Calculated properties

Q: What does PBEsol+DMFT give for HgCoS2 [P63/mmc] (on the lattice of AuCoS2)?
A: The calculated VBM–CBM gap is 0.00 eV.

Q: What does HSE06 hybrid DFT give for Ruddlesden–Popper TiLiLaO4 (at 9 GPa)?
A: The calculated VBM–CBM gap is 4.46 eV.

Q: What does HISS give for Zn4Li6Sr [P-6m2, no. 187]?
A: The calculated VBM–CBM gap is 0.00 eV.

Task: estimate the HSE06 hybrid DFT result for SnU [R-3m, no. 166] (+0.8% uniaxial strain along [0001]) (remark: doubtful: it relaxed to a cell whose proportions differ from the given one's by over 8%).
Answer: calculated VBM–CBM gap 0.00 eV

Q: What does r2SCAN+rVV10 give for VPt2S6 [R-3] (spins alternating (10-11) planes) (remark: doubtful: the gap is so narrow that the bands may be crossed or inverted)?
A: The calculated VBM–CBM gap is 0.03 eV.

Q: What does rVV10 give for C14H8N2 [P21, no. 4] (remark: doubtful: this method may have relaxed the cell to another structure than the given one)?
A: The calculated VBM–CBM gap is 2.45 eV.

Q: What does MGGAC give for CuSc2C2 [C2/m, no. 12]?
A: The calculated VBM–CBM gap is 0.00 eV.

Task: estimate the HSE06+D3 result for SO2 [Aea2, no. 41] (at 2 GPa).
Answer: calculated VBM–CBM gap 4.09 eV

Task: estimate the r2SCAN meta-GGA result for Ni6UGe6 [P6/mmm, no. 191].
Answer: calculated VBM–CBM gap 0.00 eV

Q: What does PBEsol+DMFT give for MnCoN2 [I-42d]?
A: The calculated VBM–CBM gap is 0.00 eV.

Task: estimate the DFT-LDA result for C4H12Ag2N4O8Pt [P21/c].
Answer: calculated VBM–CBM gap 1.49 eV

Task: estimate the HSE06+D3 result for SiH8 [I-4m2] (at 0.5 GPa).
Answer: calculated VBM–CBM gap 8.46 eV

Task: estimate the WC result for CuCoAgW [F-43m, no. 216].
Answer: calculated VBM–CBM gap 0.00 eV

Q: What does DFT (PBEsol) give for AlCu2Co2Ir [Imm2, no. 44] (at 3 GPa)?
A: The calculated VBM–CBM gap is 0.00 eV.

Task: estimate the r2SCAN meta-GGA result for Ni2FeTe4 [C2/m, no. 12] (+1% biaxial strain in the (100) plane).
Answer: calculated VBM–CBM gap 0.00 eV

Q: What does HSE06 hybrid DFT give for CdZnTiSe4 [I-4]?
A: The calculated VBM–CBM gap is 2.08 eV.

Q: What does DFT-LDA give for SnCd3Si2O8 [C2/m, no. 12] (on the lattice of Mg3SnSi2O8)?
A: The calculated VBM–CBM gap is 1.79 eV.

Q: What does DFT (PBEsol) give for Cu2Ni5Cr [I4/mmm, no. 139]?
A: The calculated VBM–CBM gap is 0.00 eV.

Q: What does HSE06 hybrid DFT give for Al3Sc9O2 [P-3m1, no. 164]?
A: The calculated VBM–CBM gap is 0.00 eV.

Task: estimate the DFT-LDA result for CO2 [P42/mnm, no. 136] (at 2 GPa).
Answer: calculated VBM–CBM gap 6.53 eV

Q: What does PBEsol+DMFT give for cubic perovskite VPbO3 (on the lattice of BaVO3)?
A: The calculated VBM–CBM gap is 0.00 eV.

Task: estimate the HSE06 hybrid DFT result for V6O [P-31m, no. 162].
Answer: calculated VBM–CBM gap 0.00 eV

Task: estimate the LAK result for K2TeCl4I2 [I4/mmm, no. 139].
Answer: calculated VBM–CBM gap 1.82 eV

Task: estimate the CAM-B3LYP result for Mo4ZrHfO16 [Pm, no. 6] (+1.6% biaxial strain in the (001) plane).
Answer: calculated VBM–CBM gap 8.04 eV

Q: What does SCC-DFTB+LJ (tight binding) give for C10H8 [P21/c] (at 1.5 GPa)?
A: The calculated VBM–CBM gap is 3.45 eV.
In experiments on C10H8 (P21/c) at ambient pressure, the band gap is 5.5 eV (upper end of the quoted range of measured gaps).

Task: estimate the HSE06 hybrid DFT result for OsKBr6 [R-3m, no. 166] (at 1 GPa).
Answer: calculated VBM–CBM gap 1.02 eV

Q: What does HSE06 hybrid DFT give for V4TaZr [Cm, no. 8]?
A: The calculated VBM–CBM gap is 0.00 eV.

Q: What does DFT (PBEsol) give for Al4Ga3InN2P6 [Cm, no. 8] (+1.2% shear strain between [100] and [010])?
A: The calculated VBM–CBM gap is 0.00 eV.

Task: estimate the r2SCANh result for Zr3HfSe12 [Cm, no. 8].
Answer: calculated VBM–CBM gap 1.19 eV

Q: What does GW (G0W0 from r2SCAN) give for AgCNS [C2/c] (-3% uniaxial strain along [100])?
A: The calculated VBM–CBM gap is 3.85 eV.
Experiment gives AgCNS (C2/c) a band gap of 3.4 eV (powder, nanostructure, diffuse reflectance).

Task: estimate the HSE06 hybrid DFT result for Cu3Co [Pm-3m, no. 221] (spins parallel).
Answer: calculated VBM–CBM gap 0.00 eV

Q: What does DFT (PBEsol) give for SnIn4Te4 [Pa-3, no. 205]?
A: The calculated VBM–CBM gap is 0.68 eV.